First-principles data

Q: What does HSE06 give for AuBe5-type ZrNi5 in #216?
A: The net magnetization is 0.34 μB per atom.

Task: estimate the LAK result for tetragonal CsO2 in I4/mmm.
Answer: net magnetization 0.33 μB per atom

Q: What does rev-vdW-DF2 give for the silver tungsten oxide Ag2WO4 in #34?
A: The atomic volume is 13.7 A^3/atom.

Measurements on Tl2S (R3) find a band gap of 1.12 eV (anti-CdI2-type superstructure, optical absorption).
Task: estimate the HSE06+D3 result for Tl2S in R3.
Answer: theoretical band gap Eg 1.23 eV